First-principles data

| Compound | Space group | Case | Functional | Remark | Result | measured |
|---|---|---|---|---|---|---|
| ScInY₂O₆ | R3, no. 146 | -3% biaxial strain in the (10-10) plane | PET-OMat-S (machine-learned potential) | - | energy difference ΔE with respect to the unstrained lattice 15.91 meV atom⁻¹; mean in-plane stress σ∥ (positive = tensile) -6.332 GPa | - |
| GaAl₂AsSb₂ | P3m1, no. 156 | +1% biaxial strain in the (11-20) plane | GGA-PBE | - | strain component in the direction normal to (112̄0) -0.551 % | - |
| WO₃ | Pm3̄m, no. 221 | -1.5% uniaxial strain along [001] | vdW-DF-cx | doubtful | harmonic average of the effective mass of holes over crystal directions 1.633 m₀ | - |
| InCuH₂O₂ | P4̄m2, no. 115 | at 6 GPa | r2SCAN+rVV10 | - | calculated VBM–CBM gap 0.00 eV | - |
| In₄SbBi₃ | Pmma, no. 51 | +6.75% shear strain between [100] and [001] | WC | doubtful | energy difference ΔE with respect to the unstrained lattice 5.942 meV atom⁻¹ | - |
| ScGaO3 | P63/mmc | +2% biaxial strain in the (0001) plane | GGA-PBEsol | - | harmonic average of the effective mass of holes over crystal directions 1.022 m₀; energy difference ΔE with respect to the unstrained lattice 7.609 meV atom⁻¹; mean in-plane stress σ∥ (positive = tensile) 5.466 GPa | - |
| CsCl-type AlNi | - | - | MACE-MPA-0 (machine-learned potential) | - | volume 12.0 Å^3/atom | volume 11.96 Å³/atom (diffraction) |
| Rb₂NiTe₂ | Immm, no. 71 | -1% uniaxial strain along [010] | MACE-MPA-0 (machine-learned potential) | - | volume 34.7 Å^3/atom | - |
| WMoO₆ | Imma, no. 74 | +1% uniaxial strain along [010] | r²SCAN | - | uniaxial stress (tension positive) 4.624 GPa | - |
| Ta3Ru3P2 | Pm | - | PET-OMat-S (machine-learned potential) | doubtful: it relaxed to a cell whose proportions differ from the given one's by over 8% | lowest optical phonon frequency at Γ (imaginary shown as negative) 92.28 1/cm | - |
| Th₃Si₂ | P4/mbm, no. 127 | +2% biaxial strain in the (100) plane | r²SCAN | - | unit cell dimension c 4.252 Å; calculated density 9.460 g/cc; mean distance to the closest neighbouring atom 2.887 Å; shortest Th nearest-neighbour distance 3.134 Å; longest Th bond length in the first coordination shell 3.620 Å; strain component in the direction normal to (100) -1.322 % | unstrained Th3Si2 (P4/mbm): a = 7.835, c = 4.154 Å (diffraction), density 9.75 g/cm³ (theoretical density) |
| CaZrCd₄Sb₄ | P2/m, no. 10 | -1.5% biaxial strain in the (001) plane, other dimensions held | GGA-PBEsol | - | mean distance to the closest neighbouring atom 2.898 Å; shortest Cd nearest-neighbour distance 2.852 Å; longest Cd bond length in the first coordination shell 3.135 Å | - |
| HfZrO₄ | R3̄m, no. 166 | - | LDA (VWN) | - | calculated smallest direct gap 3.453 eV | - |
| antiperovskite La₃AlC | - | +1.2% shear strain between [110] and [001] | GGA-PBE | - | density of states N(E) averaged over approximately EF ± 0.2 eV 0.789 states/eV per atom | - |
| HfWN₂ | P6̄m2, no. 187 | - | vdW-DF-cx | - | ΔHf -1.19 eV/atom | - |
| Sn₄S₃Se | R3̄m, no. 166 | at 1.5 GPa | GGA-PBE | - | volume 25.0 Å^3/atom | - |
| Ga3SbPAs | P3m1 | on the lattice of In3SbPAs | PBE+D3(BJ) | - | calculated VBM–CBM gap 0.00 eV | - |
| Pb₂OF₅ | C2/m, no. 12 | - | GGA-PBEsol | - | volume 15.5 Å^3/atom | - |
| Cd₂PI | R3m, no. 160 | -1.5% biaxial strain in the (0001) plane, other dimensions held | LDA | - | energy difference ΔE with respect to the unstrained lattice 5.031 meV atom⁻¹; mean in-plane stress σ∥ (positive = tensile) -1.864 GPa | - |
| AgTaO₃ | Pm3̄m, no. 221 | - | r²SCAN | - | harmonic average of the effective mass of holes over crystal directions 1.605 m₀ | - |
| Ge₂N₂O | Cc, no. 9 | +1% uniaxial strain along [010] | GGA-PBEsol | - | harmonic average of the effective mass of holes over crystal directions 1.808 m₀ | - |
| zinc-blende BeSe | F4̄3m, no. 216 | - | PBEsol+D3 | - | polycrystalline shear modulus in the Voigt-Reuss-Hill approximation 53.37 GPa; Young's modulus E in the Hill approximation 131.5 GPa; C11 131.5 GPa; C12 57.02 GPa; C44 67.92 GPa | - |
| In4GaAlP6 | Cm | -3% uniaxial strain along [100] | HSE06 | - | calculated VBM–CBM gap 1.92 eV | - |
| Sn₃SiC₄ | P4̄3m, no. 215 | +1.6% biaxial strain in the (001) plane | HSE06@PBE | - | calculated VBM–CBM gap 2.15 eV | - |